GaAlO₃ (R3̄, No. 148), (0001) plane strained biaxially by -1.5% by DFT (PBEsol) -> volume 9.0 Å³ per atom
rock-salt TiC (Fm-3m) by DFT (r2SCAN) -> lattice constant a 4.333 Å, density 4.889 g/cm³, mean distance to the nearest neighbour 2.166 Å, shortest distance from C to its first shell of neighbours 2.166 Å, longest distance from C to its first shell of neighbours 2.166 Å [expt.: a = 4.328 Å (face-centred cubic), density = 4.93 g/cm³ (face-centred cubic, 298 K)]
NbTaN₂ (P6̄, No. 174) by DFT (PBE) -> energy of formation -1.19 eV per atom
Ba₂Si₃Ge (Imm2, No. 44), +1.5% strain applied along the [010] axis by DFT (PBEsol) -> volume 25.6 Å³ per atom
indium monosulfide (InS) (P6₃/mmc, No. 194), in the unit cell of InSe by B3LYP -> computed smallest direct gap 1.478 eV [expt.: unstrained InS (β, orthorhombic): smallest direct gap = 2.58 eV]
SrLi₂GeS₄ (I4̄2m, No. 121), (001) plane strained biaxially by -1.6% by DFT (PBE) -> mean electron mass 0.41 electron masses
MoWS₄, sheet by hybrid DFT (HSE06) -> computed band gap 2.36 eV
lanthanum yttrium oxide (LaYO₃) (P3m1, No. 156) by PW91+U -> computed smallest direct gap 4.430 eV
rutile ruthenium(IV) oxide, P = 9 GPa by PET-OMat-S (machine-learned potential) -> volume 10.3 Å³ per atom [expt.: RuO2 (P42/mnm) at ambient pressure: volume = 10.46 Å³/atom (diffraction)]
Cu3Au-type Pt₃Zn by DFT (PBEsol) (remark: doubtful) -> density 18.56 g/cm³
ScInN2 (P3m1), +1.5% biaxial strain in the (0001) plane by DFT (LDA) -> mean electronic relative permittivity 7.055
ZnBe₅O₆ (Cm, No. 8), (001) plane strained biaxially by -1% by SevenNet-0+D3(BJ) (machine-learned potential) -> energy relative to the unstrained cell 2.088 meV/atom, mean in-plane stress, positive in tension -4.460 GPa